DFT results

## La2NiPdI [Cm, No. 8]
r²SCAN results
atomic volume: 28.2 Å³/atom

## Sr3PbO4 [Pm-3m]
r2SCAN+rVV10 results
atomic volume: 17.1 Å³/atom

## In2Ga4O9 [P-3c1, No. 165]
r²SCAN results
atomic volume: 10.6 Å³/atom

## AlPN2 [Cc]
HSE06 results
atomic volume: 12.9 Å³/atom

## Ir3Pt4Cu2 [P-3m1]
r2SCAN+rVV10 results
atomic volume: 14.0 Å³/atom

## K2Cd2PbAs [P4mm, No. 99]
r²SCAN results
atomic volume: 30.3 Å³/atom

## PbSc2Br6Cl2 [P2, No. 3]
rev-vdW-DF2 results
atomic volume: 31.4 Å³/atom

## Ca2Ga2O2Se3 [P-3m1]
optB86b-vdW results
atomic volume: 20.9 Å³/atom

## YCuAl2 [Cmcm, No. 63]
r²SCAN results
atomic volume: 18.1 Å³/atom

## La2Al2I [P-6m2, No. 187]
r2SCAN+rVV10 results
atomic volume: 29.4 Å³/atom
measured: La2Al2I (P63/mmc): volume = 29.14 Å³/atom (diffraction)

## CsNbO2F2 [P31m]
r2SCAN+rVV10 results
atomic volume: 17.7 Å³/atom

## BaPt3P [P4mm, No. 99]
r²SCAN results
atomic volume: 19.5 Å³/atom

## MgScS2 [R-3m, No. 166]
r²SCAN results
atomic volume: 17.7 Å³/atom

## Na2CdO2 [I4/mmm]
r²SCAN results
atomic volume: 15.1 Å³/atom

## Tl2BiClF4 [P4/mmm, No. 123]
r2SCAN+rVV10 results
atomic volume: 19.7 Å³/atom

## Na2MgSi [P63/mmc]
r²SCAN results
atomic volume: 23.5 Å³/atom